Computed values

| formula | space group | expt. | method | formation energy [eV/atom] |
|---|---|---|---|---|
| YSe2F | P21, monoclinic | - | r2SCAN+rVV10 | -2.40 |
| Ti2TaS5 | C2/m, monoclinic | - | r2SCAN+rVV10 | -1.51 |
| TaO2 | P21/c | - | r2SCAN meta-GGA | -2.85 |
| Ti5Si4 | Pnma, orthorhombic | Ti5Si4 (P41212): formation enthalpy -683 kJ/mol (mass spectrometry) | r2SCAN meta-GGA | -0.81 |
| ZrNb2O7 | Cm | - | r2SCAN meta-GGA | -3.10 |
| Mn2Co3Al | Cmmm | - | r2SCAN meta-GGA | -0.23 |
| LaTiAg6 | Pmm2 | - | r2SCAN meta-GGA | -0.13 |
| Mn4GeSi3 | R3, rhombohedral | - | r2SCAN meta-GGA | -0.24 |
| In5AlO4 | P4/nmm, tetragonal | - | r2SCAN meta-GGA | -1.43 |
| CoTa2S6 | R-3m, rhombohedral | - | r2SCAN+rVV10 | -0.89 |
| MnNiAl2 | P4/mmm, tetragonal | - | r2SCAN meta-GGA | -0.49 |
| GdIn3O6 | P212121, orthorhombic | - | r2SCAN meta-GGA | -2.28 |